Calculated properties

monoclinic ScGaAl2N4 in Pm, monoclinic, +0.75% uniaxial strain along [010] by PET-MAD-S 1.6 (machine-learned potential) => volume 11.6 Å³ per atom
NiGe2 in Cmce by MACE-MPA-0 (machine-learned potential) => volume 15.4 Å³ per atom
Ba4Ta2O9 in P63/m, -2.4% biaxial strain in the (0001) plane by PET-OMAD-S (machine-learned potential) => volume 17.1 Å³ per atom [measured: unstrained Ba4Ta2O9 (P63/m): volume = 17.83 Å³/atom (diffraction)]
tetragonal KCoF3 (potassium cobalt trifluoride) in P4/mmm, tetragonal, at 6 GPa by MACE-MPA-0 (machine-learned potential) => volume 13.0 Å³ per atom [measured: KCoF3 (Pm-3m) at ambient pressure: volume = 13.49 Å³/atom (diffraction)]
rhombohedral HAsSe3 in R-3, rhombohedral by PBE+D3(BJ) => volume 17.8 Å³ per atom
cristobalite-type boron arsenate in I-4, tetragonal, -1.5% biaxial strain in the (001) plane by PBEsol => volume 11.4 Å³ per atom [measured: unstrained BAsO4 (I-4): volume = 11.26 Å³/atom (diffraction)]
rhombohedral Cd2Zn3S3Se2 in R3m, rhombohedral by Stillinger-Weber (force field) => volume 22.9 Å³ per atom
hexagonal Ti6FeTeS in P-6, hexagonal by PET-OMat-S (machine-learned potential) => volume 16.0 Å³ per atom